1. CaVGe3 in P63/mmc, (11-20) surface, 9.2 Å film: r2SCAN net spin moment 0.25 Bohr magnetons per atom
2. galena (PbS) in Fm-3m: r2SCAN+rVV10 lattice constant a 5.947 Å [experiment: a = 5.936 Å (galena)]
3. (110)-oriented GaAuCa2 surface in Fm-3m, no. 225, d_slab = 10.2 Å: PBEsol (remark: doubtful) density of electronic states g(E) within roughly 0.2 eV on either side of the Fermi level 0.696 states/eV per atom
4. V2TaTiO6 in R3, no. 146: r2SCAN+rVV10 density of electronic states g(E) within roughly 0.4 eV on either side of the Fermi level 0.353 states/eV per atom, spin polarization near the Fermi level -18.50 %, highest spin moment of any atom 2.128 Bohr magnetons
5. rhombohedral potassium niobate: PBEsol lattice constant a 5.657 Å, lattice constant c 6.945 Å
6. ZnPt2MgBa in I-4m2, no. 119, neutral Mg vacancy (V_Mg), 25-atom host supercell: HSEsol density of electronic states g(E) within roughly 0.4 eV on either side of the Fermi level 0.265 states/eV per atom
7. (010)-oriented Ni5Fe surface in Cmmm, no. 65, d_slab = 5.2 Å: PBEsol (remark: doubtful) density of electronic states g(E) within roughly 0.2 eV on either side of the Fermi level 1.103 states/eV per atom, spin polarization near the Fermi level -54.70 %
8. NiPdPtCo in I-4m2, no. 119: PBEsol net spin moment 0.81 Bohr magnetons per atom
9. AlGa3P3Sb in Pmm2, no. 25, neutral P on the Sb site (P_Sb), supercell size: 32 atoms, reference: pure elements: PBEsol defect formation enthalpy ΔHf -0.80 eV
10. ZrSn4S10, Cl substituting for S (site 2 of 5) in a sheet, 1 in 20: PBEsol (remark: doubtful: the cell isn't fully relaxed) substitution energy E_sub -0.80 eV
11. (10-10)-oriented Al3PdCo2Zr3 surface in P-62m, no. 189, d_slab = 18.0 Å: HSE06 density of electronic states g(E) within roughly 0.2 eV on either side of the Fermi level 0.541 states/eV per atom
12. Cs5AgO2Te in P4/mmm: PBEsol calculated widest DOS gap near the Fermi level EF 1.241 eV, calculated HOMO-LUMO energy gap ΔEHL 1.241 eV
13. monoclinic nickel tungstate: HSE06 (remark: not the ground state) calculated widest DOS gap near the Fermi level EF 3.439 eV, calculated HOMO-LUMO energy gap ΔEHL 3.439 eV, highest spin moment of any atom 1.731 Bohr magnetons [experiment: band gap 2.97 eV (wolframite), ordered moment 2.25 μB (for Ni, by neutron diffraction, on a single crystal)]
14. Co2PdNiGe8 in C2: PBEsol density of electronic states g(E) within roughly 0.4 eV on either side of the Fermi level 0.314 states/eV per atom, alloy formation enthalpy from the C2 parent compounds Co3NiGe8 and Pd3NiGe8 8.538 meV/atom
15. Cd3MgSSe3 in P1, no. 1: PBEsol calculated Eg 0.99 eV
16. (100)-oriented CoIr3 surface in I4/mmm, no. 139, d_slab = 7.5 Å: PBEsol work function φ 5.42 eV